HSE predicts that orthorhombic AuPt4Ru in Amm2 (remark: doubtful: it includes the strain energy of another functional's geometry) has a formation energy of 0.15 eV per atom.
HSE gives RbScSeS in Pm (3 + 3 superlattice) a formation energy of -1.85 eV per atom.
r²SCAN predicts that rhombohedral SmLiTeSe in R3m (1 + 1 superlattice) (remark: doubtful: the run may have ended in a false, metastable or unconverged electronic or spin state) has a formation energy of -1.59 eV per atom.
SCAN predicts that triclinic AlInCu2S2Te2 in P1 (remark: doubtful: it includes the strain energy of another functional's geometry) has a formation energy of -0.54 eV per atom.
r²SCAN gives CsRbBr2Cl4 in R-3m (2 + 2 superlattice) a formation energy of -1.28 eV per atom.
BEEF-vdW predicts that trigonal MnCuNaTeSe in P3m1 (3 + 3 superlattice) has a formation energy of -0.50 eV per atom.
r²SCAN predicts that YGa2 in C2/m has a formation energy of -0.62 eV per atom. When YGa2 (P6/mmm) is measured, the formation enthalpy is -204.3 kJ/mol (powder, high-temperature direct synthesis calorimetry).
DFT-LDA gives B19 IrW in Pmma (remark: doubtful: it includes the strain energy of another functional's geometry) a formation energy of -0.31 eV per atom.
DFT-LDA predicts that orthorhombic Co2Mn in Fmmm (remark: doubtful: it includes the strain energy of another functional's geometry) has a formation energy of 0.20 eV per atom.
RPA@PBEsol gives tetragonal AlCu2Nb in P4/mmm (remark: doubtful: it includes the strain energy of another functional's geometry) a formation energy of -0.13 eV per atom.
PET-OMat-S (machine-learned potential) gives tetragonal Mg2SrGe2 in I4/mmm a formation energy of -0.46 eV per atom.
r²SCAN-L gives rhombohedral Cd3Tl3Zr in R3m (2 + 2 superlattice) (remark: doubtful: it includes the strain energy of another functional's geometry) a formation energy of 0.03 eV per atom.